## SrY2S3 (P-3m1), P-3m1 order with 33% unlike pairs
HSEsol results
calculated bandgap: 0.0 eV

## trirutile-type lithium hexafluorotitanate, biaxially strained by +1.6% in the (100) plane
GW (G0W0@r2SCAN) results
calculated bandgap: 8.8 eV

## Au₆Sn₅ (C2/c)
MS-B86bl results
calculated bandgap: 0.0 eV

## Sr3Ca3HfO8 (C2/m)
B1WC results
calculated bandgap: 5.3 eV

## Sc₃Ta₂N₅O₂ (I4/mmm)
SCAN results
calculated bandgap: 0.2 eV

## SiI₃At (Pmn2₁), pressure: 6 GPa
revTPSS results
calculated bandgap: 1.2 eV

## Ru₃CoNiGa₅ (P4mm), pressure: 8 GPa
HSE06 results
calculated bandgap: 0.0 eV

## C₂₈H₂₄N₂O₄S₄ (P1̄), pressure: 3 GPa
HSE06+D3(BJ) results
calculated bandgap: 1.4 eV

## Zn₆S₃SeTe₂ (Cm)
PBEsol results
calculated bandgap: 0.6 eV

## Hf₂S₃Se (Cm)
rVV10 results
calculated bandgap: 1.0 eV

## Sr₃CdO₄ (Pm3̄m)
LDA results
calculated bandgap: 0.7 eV

## stannic oxide (Fd3̄m), -2.4% [110] uniaxial strain
HSE06 results
calculated bandgap: 3.7 eV
expt.: SnO2 (phase not stated): band gap = 3.5 eV (approximate value, undoped n-type)

## Sn₂Pt₃S₅Se₅ (P3m1), pressure: 2 GPa
HSE06+D3(BJ) results
calculated bandgap: 0.5 eV

## MgMnTeO6 (P312), at 6 GPa
r²SCAN results
remark: not the ground state
calculated bandgap: 2.1 eV

## 4H-gallium(II) selenide
HSE06+D3(BJ) results
calculated bandgap: 1.9 eV
expt.: GaSe (P63mc): band gap = 2.3 eV (film, 3 layers, 77 K, scanning tunnelling spectroscopy)

## Ta₂V (I4/mmm)
HSE06 results
calculated bandgap: 0.0 eV

## Sr₃RuO₆ (R3̄)
MS-PBEl results
calculated bandgap: 0.0 eV

## scandium monoarsenide (Pm3̄m), keeping the ScSb lattice
HSE06 results
calculated bandgap: 0.0 eV
expt.: unstrained ScAs (Fm-3m): band gap = 0 eV (metallic, no gap)

## In₃Al₃P₂As₄ (P3m1)
MS1 results
calculated bandgap: 0.9 eV

## BaAg₂HfTeS₂Se (P1)
B3LYP results
calculated bandgap: 2.8 eV

## La₃Pd₂Ge₂ (Immm)
HSE03+SOC results
calculated bandgap: 0.0 eV

## CdTiSi₂O₇ (C2)
HSE06 results
calculated bandgap: 4.6 eV

## RbLiPtF₆ (P3̄1m)
HSEsol+SOC results
calculated bandgap: 0.2 eV

## CH₇F₅N₆O₂S (P1̄), pressure: 2 GPa
RS-DDH results
calculated bandgap: 6.9 eV